| crystal | symmetry | case | experiment | method | remark | result |
|---|---|---|---|---|---|---|
| Nb4NiSi3 | I4/mcm | - | - | PBE | - | heat of formation -0.6 eV atom⁻¹ |
| BaSr2Nb3O9 | P4/mmm | (110) biaxial strain, ε_∥ = +2.4%, ε_⊥ = 0 | - | PBEsol | doubtful | strain energy 18.49 meV per atom |
| SnSiC2 | P3m1 | - | - | PET-MAD-S 1.6 (machine-learned potential) | - | G_H 121.6 GPa; Young's modulus (Voigt–Reuss–Hill average) 295.8 GPa; single-crystal elastic constant C11 344.5 GPa; single-crystal elastic constant C12 100.0 GPa; single-crystal elastic constant C13 62.35 GPa; single-crystal elastic constant C33 427.8 GPa |
| AlCl3 | R-3 | on the lattice of FeCl3 | - | LDA | - | calculated direct gap E_g,dir 4.585 eV |
| BiNbO4 | P-4m2 | - | - | PBEsol | doubtful | CBM effective mass 0.70 m_e |
| cubic CaTiO3 | - | - | CaTiO3 (Pnma): volume 11.18 Å³/atom (diffraction) | r²SCAN | - | atomic volume 12 Å³ per atom |
| Ni3GeSi | Cmcm | - | - | LAK | - | near-Fermi-level density of states (DOS, window half-width ≈ 0.2 eV) 0.401 states/eV per atom |
| CaPbZrTiO6 | Pmm2 | - | - | PBEsol | - | K_0 111 GPa |